Computed values

PrAlO3 [R-3c], temperature: 300 by DFT-HSE06 => maximum directional lattice thermal conductivity κ<sub>lat</sub> at T = 300 K (BTE with HSE06 force constants) 9.93 W m-1 K-1, κ<sub>L</sub>,avg (300 K, isotopically pure, BTE, HSE06) 7.88 W m-1 K-1, fractional four-phonon scattering rate Γ<sub>4</sub>/Γ<sub>tot</sub> of heat-carrying phonons at 300 K from the HSE06 Boltzmann transport equation (BTE) 11.2 %, phonon mean free path at 50% cumulative lattice thermal conductivity at 300 K (BTE, HSE06) 4.3 nm, aa component of the lattice thermal conductivity tensor at 300 K (phonon Boltzmann equation, DFT-HSE06) 6.85 W m-1 K-1, HSE06 phonon thermal conductivity in the b direction at 300 K from Boltzmann transport theory 6.85 W m-1 K-1
CuMg<sub>2</sub>InS<sub>4</sub> [I-42m] by DFT-HSE06 => maximum directional lattice thermal conductivity κ<sub>lat</sub> at T = 300 K (BTE with HSE06 force constants) 8.10 W m-1 K-1, κ<sub>L</sub> enhancement of the isotopically pure crystal over natural abundance at 300 K in HSE06 0.84 %
Zn2AlO2N [Cmc21] by DFT-HSE06 => maximum directional lattice thermal conductivity κ<sub>lat</sub> at T = 300 K (BTE with HSE06 force constants) 26.83 W m-1 K-1
Mg<sub>2</sub>InAsN<sub>4</sub> [Pmn2<sub>1</sub>] by DFT-HSE06 => maximum directional lattice thermal conductivity κ<sub>lat</sub> at T = 300 K (BTE with HSE06 force constants) 43.20 W m-1 K-1
lithium calcium silicate [I-42m], temperature: 300 by DFT-HSE06 => maximum directional lattice thermal conductivity κ<sub>lat</sub> at T = 300 K (BTE with HSE06 force constants) 7.39 W m-1 K-1, κ<sub>L</sub>,avg (300 K, isotopically pure, BTE, HSE06) 6.63 W m-1 K-1, fractional four-phonon scattering rate Γ<sub>4</sub>/Γ<sub>tot</sub> of heat-carrying phonons at 300 K from the HSE06 Boltzmann transport equation (BTE) 13.0 %, phonon mean free path at 50% cumulative lattice thermal conductivity at 300 K (BTE, HSE06) 18.6 nm, aa component of the lattice thermal conductivity tensor at 300 K (phonon Boltzmann equation, DFT-HSE06) 7.39 W m-1 K-1, HSE06 phonon thermal conductivity in the b direction at 300 K from Boltzmann transport theory 7.39 W m-1 K-1
CdSnF<sub>6</sub> [R-3], temperature: 300 by DFT-HSE06 => maximum directional lattice thermal conductivity κ<sub>lat</sub> at T = 300 K (BTE with HSE06 force constants) 1.47 W m-1 K-1, κ<sub>L</sub>,avg (300 K, isotopically pure, BTE, HSE06) 1.27 W m-1 K-1, fractional four-phonon scattering rate Γ<sub>4</sub>/Γ<sub>tot</sub> of heat-carrying phonons at 300 K from the HSE06 Boltzmann transport equation (BTE) 42.6 %, phonon mean free path at 50% cumulative lattice thermal conductivity at 300 K (BTE, HSE06) 4.5 nm, aa component of the lattice thermal conductivity tensor at 300 K (phonon Boltzmann equation, DFT-HSE06) 1.17 W m-1 K-1, HSE06 phonon thermal conductivity in the b direction at 300 K from Boltzmann transport theory 1.17 W m-1 K-1
AgCuHgGeTe<sub>4</sub> [I-4], temperature: 300 by DFT-HSE06 => maximum directional lattice thermal conductivity κ<sub>lat</sub> at T = 300 K (BTE with HSE06 force constants) 1.39 W m-1 K-1, κ<sub>L</sub>,avg (300 K, isotopically pure, BTE, HSE06) 1.38 W m-1 K-1, fractional four-phonon scattering rate Γ<sub>4</sub>/Γ<sub>tot</sub> of heat-carrying phonons at 300 K from the HSE06 Boltzmann transport equation (BTE) 20.9 %, phonon mean free path at 50% cumulative lattice thermal conductivity at 300 K (BTE, HSE06) 121.4 nm, aa component of the lattice thermal conductivity tensor at 300 K (phonon Boltzmann equation, DFT-HSE06) 1.36 W m-1 K-1, HSE06 phonon thermal conductivity in the b direction at 300 K from Boltzmann transport theory 1.36 W m-1 K-1
GaSiO<sub>3</sub> [P-31m] by DFT-HSE06 => maximum directional lattice thermal conductivity κ<sub>lat</sub> at T = 300 K (BTE with HSE06 force constants) 50.95 W m-1 K-1
Hg<sub>3</sub>BeTe<sub>4</sub> [P-43m], temperature: 300 by DFT-HSE06 => maximum directional lattice thermal conductivity κ<sub>lat</sub> at T = 300 K (BTE with HSE06 force constants) 1.46 W m-1 K-1, κ<sub>L</sub>,avg (300 K, isotopically pure, BTE, HSE06) 1.46 W m-1 K-1, fractional four-phonon scattering rate Γ<sub>4</sub>/Γ<sub>tot</sub> of heat-carrying phonons at 300 K from the HSE06 Boltzmann transport equation (BTE) 29.8 %, phonon mean free path at 50% cumulative lattice thermal conductivity at 300 K (BTE, HSE06) 56.7 nm, aa component of the lattice thermal conductivity tensor at 300 K (phonon Boltzmann equation, DFT-HSE06) 1.46 W m-1 K-1, HSE06 phonon thermal conductivity in the b direction at 300 K from Boltzmann transport theory 1.46 W m-1 K-1
zinc-blende ZnS [F-43m], temperature: 300, grain: 20 by DFT-HSE06 => maximum directional lattice thermal conductivity κ<sub>lat</sub> at T = 300 K (BTE with HSE06 force constants) 35.35 W m-1 K-1, κ<sub>L</sub>,avg (300 K, isotopically pure, BTE, HSE06) 39.47 W m-1 K-1, fractional four-phonon scattering rate Γ<sub>4</sub>/Γ<sub>tot</sub> of heat-carrying phonons at 300 K from the HSE06 Boltzmann transport equation (BTE) 17.7 %, phonon mean free path at 50% cumulative lattice thermal conductivity at 300 K (BTE, HSE06) 305.6 nm, aa component of the lattice thermal conductivity tensor at 300 K (phonon Boltzmann equation, DFT-HSE06) 35.35 W m-1 K-1, HSE06 phonon thermal conductivity in the b direction at 300 K from Boltzmann transport theory 35.35 W m-1 K-1; vs experimental value: thermal conductivity = 18.6 W/(m K) (polycrystal, 99.99% dense, 300 K, steady-state longitudinal heat flow)
CuScTe<sub>2</sub> [R3m] by DFT-HSE06 => maximum directional lattice thermal conductivity κ<sub>lat</sub> at T = 300 K (BTE with HSE06 force constants) 4.04 W m-1 K-1
YGa<sub>3</sub>N<sub>4</sub> [Cm], temperature: 300 by DFT-HSE06 => maximum directional lattice thermal conductivity κ<sub>lat</sub> at T = 300 K (BTE with HSE06 force constants) 37.27 W m-1 K-1, κ<sub>L</sub>,avg (300 K, isotopically pure, BTE, HSE06) 26.65 W m-1 K-1, fractional four-phonon scattering rate Γ<sub>4</sub>/Γ<sub>tot</sub> of heat-carrying phonons at 300 K from the HSE06 Boltzmann transport equation (BTE) 3.0 %, phonon mean free path at 50% cumulative lattice thermal conductivity at 300 K (BTE, HSE06) 61.1 nm, aa component of the lattice thermal conductivity tensor at 300 K (phonon Boltzmann equation, DFT-HSE06) 22.92 W m-1 K-1, HSE06 phonon thermal conductivity in the b direction at 300 K from Boltzmann transport theory 37.27 W m-1 K-1
lanthanum tungsten nitride [R3c] by DFT-HSE06 => maximum directional lattice thermal conductivity κ<sub>lat</sub> at T = 300 K (BTE with HSE06 force constants) 7.72 W m-1 K-1
calcium azide [Fddd], temperature: 300 by DFT-HSE06 => maximum directional lattice thermal conductivity κ<sub>lat</sub> at T = 300 K (BTE with HSE06 force constants) 2.56 W m-1 K-1, κ<sub>L</sub>,avg (300 K, isotopically pure, BTE, HSE06) 2.16 W m-1 K-1, fractional four-phonon scattering rate Γ<sub>4</sub>/Γ<sub>tot</sub> of heat-carrying phonons at 300 K from the HSE06 Boltzmann transport equation (BTE) 28.0 %, phonon mean free path at 50% cumulative lattice thermal conductivity at 300 K (BTE, HSE06) 4.9 nm, aa component of the lattice thermal conductivity tensor at 300 K (phonon Boltzmann equation, DFT-HSE06) 2.56 W m-1 K-1, HSE06 phonon thermal conductivity in the b direction at 300 K from Boltzmann transport theory 2.44 W m-1 K-1
Mg<sub>2</sub>AsN<sub>3</sub> [Cmc2<sub>1</sub>], temperature: 300 by DFT-HSE06 => maximum directional lattice thermal conductivity κ<sub>lat</sub> at T = 300 K (BTE with HSE06 force constants) 50.98 W m-1 K-1, κ<sub>L</sub>,avg (300 K, isotopically pure, BTE, HSE06) 45.80 W m-1 K-1, fractional four-phonon scattering rate Γ<sub>4</sub>/Γ<sub>tot</sub> of heat-carrying phonons at 300 K from the HSE06 Boltzmann transport equation (BTE) 2.3 %, phonon mean free path at 50% cumulative lattice thermal conductivity at 300 K (BTE, HSE06) 145.6 nm, aa component of the lattice thermal conductivity tensor at 300 K (phonon Boltzmann equation, DFT-HSE06) 40.43 W m-1 K-1, HSE06 phonon thermal conductivity in the b direction at 300 K from Boltzmann transport theory 42.17 W m-1 K-1
Cd<sub>2</sub>SnSiP<sub>4</sub> [I-4] by DFT-HSE06 => maximum directional lattice thermal conductivity κ<sub>lat</sub> at T = 300 K (BTE with HSE06 force constants) 13.56 W m-1 K-1
Hg<sub>2</sub>CdTe<sub>2</sub>S [Cmc2<sub>1</sub>], temperature: 300 by DFT-HSE06 => maximum directional lattice thermal conductivity κ<sub>lat</sub> at T = 300 K (BTE with HSE06 force constants) 1.09 W m-1 K-1, κ<sub>L</sub>,avg (300 K, isotopically pure, BTE, HSE06) 0.97 W m-1 K-1, fractional four-phonon scattering rate Γ<sub>4</sub>/Γ<sub>tot</sub> of heat-carrying phonons at 300 K from the HSE06 Boltzmann transport equation (BTE) 32.9 %, phonon mean free path at 50% cumulative lattice thermal conductivity at 300 K (BTE, HSE06) 72.0 nm, aa component of the lattice thermal conductivity tensor at 300 K (phonon Boltzmann equation, DFT-HSE06) 0.94 W m-1 K-1, HSE06 phonon thermal conductivity in the b direction at 300 K from Boltzmann transport theory 0.88 W m-1 K-1
ordered Cd<sub>0.125</sub>Zn<sub>0.875</sub>O [P3m1] by DFT-HSE06 => maximum directional lattice thermal conductivity κ<sub>lat</sub> at T = 300 K (BTE with HSE06 force constants) 20.08 W m-1 K-1
Cu2BeGeTe4 [I-42m], temperature: 300 by DFT-HSE06 (remark: k-mesh untested) => maximum directional lattice thermal conductivity κ<sub>lat</sub> at T = 300 K (BTE with HSE06 force constants) 13.22 W m-1 K-1, κ<sub>L</sub>,avg (300 K, isotopically pure, BTE, HSE06) 12.36 W m-1 K-1, aa component of the lattice thermal conductivity tensor at 300 K (phonon Boltzmann equation, DFT-HSE06) 13.22 W m-1 K-1, HSE06 phonon thermal conductivity in the b direction at 300 K from Boltzmann transport theory 13.22 W m-1 K-1, c-axis lattice thermal conductivity at 300 K from the Boltzmann transport equation with HSE06 9.64 W m-1 K-1
NiVO4 [C2/m], temperature: 300 by DFT-HSE06 (remark: without scattering by spins) => maximum directional lattice thermal conductivity κ<sub>lat</sub> at T = 300 K (BTE with HSE06 force constants) 17.01 W m-1 K-1, κ<sub>L</sub>,avg (300 K, isotopically pure, BTE, HSE06) 13.44 W m-1 K-1, aa component of the lattice thermal conductivity tensor at 300 K (phonon Boltzmann equation, DFT-HSE06) 15.89 W m-1 K-1, HSE06 phonon thermal conductivity in the b direction at 300 K from Boltzmann transport theory 17.01 W m-1 K-1, c-axis lattice thermal conductivity at 300 K from the Boltzmann transport equation with HSE06 7.79 W m-1 K-1
SrIn2O4 [Pnma] by DFT-HSE06 => maximum directional lattice thermal conductivity κ<sub>lat</sub> at T = 300 K (BTE with HSE06 force constants) 9.60 W m-1 K-1, κ<sub>L</sub> enhancement of the isotopically pure crystal over natural abundance at 300 K in HSE06 0.51 %
ordered Sr<sub>0.25</sub>Ca<sub>0.75</sub>O [Pm-3m], temperature: 300 by DFT-HSE06 => maximum directional lattice thermal conductivity κ<sub>lat</sub> at T = 300 K (BTE with HSE06 force constants) 10.50 W m-1 K-1, κ<sub>L</sub>,avg (300 K, isotopically pure, BTE, HSE06) 10.57 W m-1 K-1, fractional four-phonon scattering rate Γ<sub>4</sub>/Γ<sub>tot</sub> of heat-carrying phonons at 300 K from the HSE06 Boltzmann transport equation (BTE) 9.6 %, phonon mean free path at 50% cumulative lattice thermal conductivity at 300 K (BTE, HSE06) 59.0 nm, aa component of the lattice thermal conductivity tensor at 300 K (phonon Boltzmann equation, DFT-HSE06) 10.50 W m-1 K-1, HSE06 phonon thermal conductivity in the b direction at 300 K from Boltzmann transport theory 10.50 W m-1 K-1
Ti<sub>2</sub>VO<sub>4</sub> [Cmmm], temperature: 300 by DFT-HSE06 (remark: without scattering by spins) => maximum directional lattice thermal conductivity κ<sub>lat</sub> at T = 300 K (BTE with HSE06 force constants) 26.82 W m-1 K-1, κ<sub>L</sub>,avg (300 K, isotopically pure, BTE, HSE06) 22.77 W m-1 K-1, aa component of the lattice thermal conductivity tensor at 300 K (phonon Boltzmann equation, DFT-HSE06) 17.83 W m-1 K-1, HSE06 phonon thermal conductivity in the b direction at 300 K from Boltzmann transport theory 26.82 W m-1 K-1, c-axis lattice thermal conductivity at 300 K from the Boltzmann transport equation with HSE06 22.82 W m-1 K-1
indium monoxide [I4/mmm], temperature: 300 by DFT-HSE06 => maximum directional lattice thermal conductivity κ<sub>lat</sub> at T = 300 K (BTE with HSE06 force constants) 23.91 W m-1 K-1, κ<sub>L</sub>,avg (300 K, isotopically pure, BTE, HSE06) 22.71 W m-1 K-1, fractional four-phonon scattering rate Γ<sub>4</sub>/Γ<sub>tot</sub> of heat-carrying phonons at 300 K from the HSE06 Boltzmann transport equation (BTE) 5.8 %, phonon mean free path at 50% cumulative lattice thermal conductivity at 300 K (BTE, HSE06) 117.8 nm, aa component of the lattice thermal conductivity tensor at 300 K (phonon Boltzmann equation, DFT-HSE06) 23.91 W m-1 K-1, HSE06 phonon thermal conductivity in the b direction at 300 K from Boltzmann transport theory 23.91 W m-1 K-1